Calculated properties

compound & symmetry & case & experiment & functional & remark & result \\
\hline
Sr$_{2}$FeIrO$_{6}$ & No. 2 & - & - & DFT (r2SCAN) & - & density 7.09 g/cm³; energy above competing phases -17 meV/atom; cohesive energy 5.33 eV/atom; states at Fermi level 0.20 per eV per atom \\
SrPbGeO4 & P212121 & (110) surface & - & DFT (r2SCAN) & perhaps lowered by a distortion & surface energy 0.8 J/m2 \\
Sc6AsSe5 & C2/m & - & - & DFT-PBEsol & - & shear modulus 46 GPa; Young's modulus 119 GPa \\
half-Heusler MgNiBi & F-43m & (110) surface, no spin & - & DFT (r2SCAN) & - & work function 4.2 eV \\
Hf$_{3}$SnO$_{8}$ & No. 1 & (11$\bar{1}$) face & - & DFT (r2SCAN) & - & surface energy 1.4 J/m2 \\
Ca$_{6}$ZrO$_{8}$ & No. 225 & - & - & hybrid DFT (HSE06) & - & calculated least direct gap 5.76 eV \\
UFe4Al8 intermetallic & I4/mmm & (101)-oriented surface & - & DFT (r2SCAN) & - & surface energy 2.0 J/m2 \\
Ba$_{2}$CuO$_{3}$ & No. 71 & - & - & r2SCAN+U & - & net moment 0.0 μB/atom \\
YPtSi & No. 62 & (101) face & - & DFT (r2SCAN) & - & work function 3.0 eV \\
Ba$_{3}$Bi$_{2}$TeO$_{9}$ & No. 165 & - & volume 16.41 Å³/atom (diffraction) & DFT (r2SCAN) & - & volume 16 Å³/atom \\
K$_{2}$LiGaAs$_{2}$ & No. 64 & - & - & r2SCAN+rVV10 & - & calculated least direct gap 1.38 eV \\
LiMgPdSn-type VFeCoAl & - & neutral v$_{\mathrm{Co}}$ defect, Co-rich conditions & - & DFT (r2SCAN) & - & defect formation energy 1.8 eV \\
TaMn$_{2}$Al$_{5}$ & No. 139 & - & - & DFT (r2SCAN) & - & energy of the cheapest swap of two unlike atoms 0.51 eV \\
TaNi$_{2}$Al$_{5}$ & No. 139 & (101) face, spin-restricted & - & DFT (r2SCAN) & - & surface energy 1.8 J/m2 \\
CuScSnS3 & Cmc21 & - & - & hybrid DFT (HSE06) & - & calculated band gap 1.9 eV \\
LaZn$_{2}$PN$_{4}$ & No. 121 & - & - & hybrid DFT (HSE06) & - & net moment 0.0 μB/atom \\